1. Li2Si2O5 (Ccc2): PBE formation enthalpy -2.6 eV atom⁻¹; vs experimental value: formation enthalpy = -602.5 kcal/mol, or -2.903 eV/atom (298 K, crystalline, from the elements)
2. Li4MnO3 (Cm, monoclinic): r2SCAN mean atomic volume 9 Å^3/atom
3. Mg2HfTiO6 (R3, rhombohedral): HSE06 with spin-orbit coupling E_g,dir − E_g (HSE06+SOC) 0.03 eV, SOC-induced band gap narrowing (HSE06) 0.03 eV
4. Lu3Ni3Al3H2 (P-62m, hexagonal): r2SCAN calculated band gap 0.0 eV
5. Ga4SeS5 (P1, triclinic): r²SCAN+rVV10 density 3.92 g/cm^3, signed distance to the hull of all other phases (positive above) 6 meV/atom, cohesive energy per atom 3.81 eV atom⁻¹
6. CsReF6 (P-1, triclinic): r2SCAN mean atomic volume 18 Å^3/atom; vs experimental value: CsReF6 (R-3): volume = 18.11 Å³/atom (diffraction)
7. OsAsTe (Fdd2): r2SCAN calculated smallest direct band-gap energy E_g,dir 1.45 eV
8. MnFeSe2 (Ibam, orthorhombic): r2SCAN net magnetization 0.2 μ_B/atom
9. K3MnCrO8 (R3m, rhombohedral): r2SCAN net magnetization 0.0 μ_B/atom
10. ScTiNi2Si2 (Pmn21, orthorhombic): r2SCAN mean atomic volume 14 Å^3/atom
11. BiTaO4 (Cmc21, orthorhombic): HSE06 calculated smallest direct band-gap energy E_g,dir 4.44 eV, density 8.96 g/cm^3, signed distance to the hull of all other phases (positive above) 21 meV/atom; vs experimental value: BiTaO4 (phase not stated): density = 9.149 g/cm³ (from XRD lattice parameters); BiTaO4 (P-1): band gap = 3.06 eV (powder, UV-vis diffuse reflectance)
12. CsAlSbCl7 (Cc, monoclinic): PBE net magnetization 0.0 μ_B/atom
13. K3Cu3AlF12 (R-3m, rhombohedral): r²SCAN+rVV10 mean atomic volume 18 Å^3/atom
14. Rb2Eu2Te2S (I4/mmm): the learned potential PET-OMATPES, at its own relaxed structure and not DFT's volume after relaxation with a machine learning potential 40.08 Å^3/atom, formation energy ΔE_f with structures relaxed and evaluated by a machine-learned interatomic potential -1.746 eV atom⁻¹, energy relative to competing phases from a machine-learning potential at its own optimized geometries 82 meV/atom
15. Zr2Ir3Sn (R-3m, rhombohedral): r2SCAN net magnetization 0.0 μ_B/atom
16. EuMo6S8 (R-3): PBE net magnetization 0.4 μ_B/atom